First-principles data

With HSE06+D3, we obtain for 2H-tin disulfide (P3̄m1, No. 164) a theoretical smallest direct gap of 2.831 eV. Measurements on SnS2 (P-3m1) find a smallest direct gap of 2.88 eV (CdI2 type (C6), direct transition, optical absorption).
With HISS, we obtain for monoclinic Mo₃S₄SeTe (Cm, No. 8) a theoretical smallest direct gap of 1.997 eV.
With rMGGAC, we obtain for alpha-cristobalite germanium dioxide a theoretical smallest direct gap of 4.549 eV. In experiments on GeO2 (rutile, P42/mnm), the band gap is 4.68 eV (10 K, optical absorption).
Calculations on rhombohedral Li₄NBr (R3̄m, No. 166) with hybrid DFT (HSE06) yield a theoretical smallest direct gap of 2.991 eV.
Calculations on rhombohedral B₂PSb (R3m, No. 160) with GW (G0W0@HSE06) yield a theoretical smallest direct gap of 2.396 eV.
With SOGGA11-X, we obtain for trigonal GaCsPH (P3m1, No. 156) a theoretical smallest direct gap of 3.796 eV.
With optB88-vdW, we obtain for monoclinic Sc₄Se₃STe₂ (C2, No. 5) (+2% biaxial strain in the (010) plane) a theoretical smallest direct gap of 0.977 eV.
With DFT-LDA, we obtain for monoclinic Pb₂SrCs₂Se₄ (C2/m, No. 12) (-1.5% biaxial strain in the (001) plane, other dimensions held) a theoretical smallest direct gap of 1.026 eV.
With r2SCAN0, we obtain for orthorhombic PtSiS (Pca2₁, No. 29) (at 10 GPa) a theoretical smallest direct gap of 3.459 eV.
With DFT (PBEsol), we obtain for trigonal Au₃RbS₂ (P3̄m1, No. 164) a theoretical smallest direct gap of 1.801 eV.
Calculations on tetragonal ZrMgN₂ (I4₁/amd, No. 141) (-3% biaxial strain in the (001) plane) with hybrid DFT (HSE06) yield a theoretical smallest direct gap of 1.736 eV.
With AK13, we obtain for cubic Co₄V₄SiGe₃ (P4̄3m, No. 215) (at 8 GPa) a theoretical smallest direct gap of 1.144 eV.
With DFT (r2SCAN), we obtain for monoclinic Cd₃LiRbO₄ (Cm, No. 8) (+1% uniaxial strain along [010]) a theoretical smallest direct gap of 1.223 eV.
Calculations on zinc-blende gallium arsenide (+1.5% uniaxial strain along [001]) with r2SCANh yield a theoretical smallest direct gap of 1.353 eV. As measured, unstrained GaAs (F-43m) has a band gap of 1.43 eV (bulk).
With hybrid DFT (HSE06), we obtain for monoclinic MgCa₂S₃ (Cc, No. 9) a theoretical smallest direct gap of 4.577 eV.
Calculations on orthorhombic Zn₃MgO₄ (Cmmm, No. 65) (-3.6% uniaxial strain along [100]) with hybrid DFT (HSE06) yield a theoretical smallest direct gap of 3.193 eV. Measurements on Zn3MgO4 (alloy, P63mc) find a band gap of 3.83 eV (film, optical absorption).